Crystal & Symmetry & Case & Method & Remark & V/N [Å^3/atom] & experimental value \\
\hline
monoclinic KAuCdS$_{2}$ & P2/c & - & GGA-PBEsol & - & 25 & - \\
rhombohedral Pt$_{3}$PdTe$_{8}$ & R-3m & - & rev-vdW-DF2 & - & 27 & - \\
triclinic C$_{16}$H$_{8}$N$_{2}$ & P-1 & 2 GPa & rVV10 & - & 9 & C16H8N2 (P-1) at ambient pressure: volume = 10.40 Å³/atom (293 K, diffraction) \\
monoclinic ordered GeS$_{0.4}$Se$_{0.2}$Te$_{0.4}$ & C2/m & - & GGA-PBEsol & - & 22 & - \\
tetragonal MnCoFe$_{2}$ & P4/mmm & uniaxial [001] strain of -0.75% & MEAM (force field) & - & 12 & - \\
tetragonal Mo$_{3}$Co$_{4}$Ni$_{5}$ & P4/mmm & - & MACE-MPA-0 (machine-learned potential) & - & 12 & - \\
rhombohedral Ga$_{13}$P$_{2}$ & R-3m & - & DFT-LDA & - & 22 & - \\
ReFe6Ge6 & P6/mmm & - & PET-OMat-S (machine-learned potential) & - & 13 & - \\
Cr3Fe5 & Cmmm & - & optPBE-vdW & doubtful & 11 & - \\
rhombohedral V$_{2}$TiZr$_{2}$N$_{5}$ & R3m & uniaxial [0001] strain of -0.75% & SG4 & - & 10 & - \\
orthorhombic Ta$_{6}$V$_{2}$Pd & Immm & - & r2SCAN meta-GGA & - & 17 & - \\
rhombohedral ordered In$_{0.25}$Sc$_{0.75}$N & R3m & - & PET-OMAD-S (machine-learned potential) & - & 14 & - \\
tetragonal CoNi$_{2}$Sn & P4/mmm & - & r2SCAN meta-GGA & - & 13 & - \\
hexagonal Na$_{3}$Sc$_{3}$Ga$_{2}$N$_{6}$ & P-6 & - & DFT-LDA & - & 13 & - \\
trigonal PtAl$_{5}$ & P-3m1 & - & EAM (force field) & doubtful: it relaxed to a cell whose proportions differ from the given one's by over 8% & 16 & - \\
orthorhombic CN$_{6}$O & Pnma & ε$_{biax}$ = +2.25% in the (001) plane & rev-vdW-DF2 & doubtful: the pseudopotential, basis or grid may have caused an error & 14 & unstrained CN6O (Pnma): volume = 13.58 Å³/atom (150 K, diffraction) \\